DFT results

Within HSE06, PbSnSTe (010) (#11) (10.8 Å slab) is found to have a calculated band gap of 0.99 eV.

CaFeNiAs₂ (#119) was studied in HSE06 (remark: not the ground state), where its calculated band gap equals 0.00 eV.

RuCo₅Al₆ (010) (#65) (6.0 Å slab) was studied in HSE06, where its calculated band gap equals 0.00 eV.

The (010) surface of Ba2GaSnAs (P21/m) (4.6 Å film) was studied in HSE06, where its calculated band gap equals 1.42 eV.

ScAuCuGa (110) (#216) (4.5 Å slab) was studied in PBEsol, where its calculated band gap equals 0.00 eV.

Within r2SCAN, the (110) surface of Ca3SnSe4 (P4/mmm) (14.7 Å film) is found to have a calculated band gap of 0.86 eV.

ScIn₂AlN₄ (112̄0) (#160) (6.3 Å slab) was studied in r²SCAN+D3(BJ)-ATM (remark: doubtful: the gap is so narrow that the bands may be crossed or inverted), where its calculated band gap equals 0.03 eV.

Within HISS, Ti₂Nb (001) (#139) (8.7 Å slab) is found to have a calculated band gap of 0.00 eV. As measured, bulk Ti2Nb (phase not stated) has a band gap of 0 eV (a metal, no gap).

Sr₂FeTaO₆ (#14) was studied in HSE06 (remark: not the ground state), where its calculated band gap equals 2.97 eV. Experimentally, Sr2FeTaO6 (alloy, Pnma) has a band gap of 2.08 eV (nanostructure, diffuse reflectance).

Within HISS, NbCoP (#189) is found to have a calculated band gap of 0.00 eV.

PtGaAl₄ (#141) was studied in HSE06, where its calculated band gap equals 0.00 eV.

BaMg₂Te₂S (#44) was studied in RS-DDH, where its calculated band gap equals 2.04 eV.